Computed values

B3LYP gives Cu<sub>3</sub>SbSe<sub>4</sub> in I-42m, No. 121 a bulk elastic modulus of 51 GPa.

MS2 predicts that rutile-type MnF<sub>2</sub> has a bulk elastic modulus of 93 GPa. When MnF2 (P42/mnm) is measured, the bulk modulus is 88.3 GPa (rutile, single crystal, 293 K, from measured elastic constants, ultrasonic light diffraction).

BEEF-vdW, under hydrostatic pressure predicts that bismuthinite (Bi2S3) in Pnma has a bulk elastic modulus of 17 GPa. As measured, it has a bulk modulus of 38.9 GPa (powder, pressure-volume equation of state).

vdW-DF2, under hydrostatic pressure predicts that Mn3O4 in I41/amd has a bulk elastic modulus of 105 GPa. Experiment gives it a bulk modulus of 132.6 GPa (synchrotron X-ray diffraction to 7.2 GPa).

optB88-vdW gives C15 V<sub>2</sub>Ta a bulk elastic modulus of 200 GPa. Measurements on it find a bulk modulus of 200 GPa (C15, at low temperatures).

PET-MAD, Reuss's bound at 300 K, on a structure that the potential relaxed and DFT didn't predicts that Ti2AlN in P63/mmc has a bulk elastic modulus of 138 GPa. In the lab, Ti2AlN (P63/mmc) shows a bulk modulus of 169 GPa (powder, synchrotron X-ray diffraction in a diamond anvil cell to about 50 GPa).

LAK, Reuss's bound, as under hydrostatic pressure gives thenardite-type Cd<sub>2</sub>SiO<sub>4</sub> a bulk elastic modulus of 120 GPa. Experimentally, Cd2SiO4 (Fddd) has a bulk modulus of 119.5 GPa (by diffraction, on a single crystal).

r2SCAN+D3 predicts that celestine (SrSO4) in Pnma has a bulk elastic modulus of 71 GPa. In experiments on it, the bulk modulus is 82.5 GPa (celestite).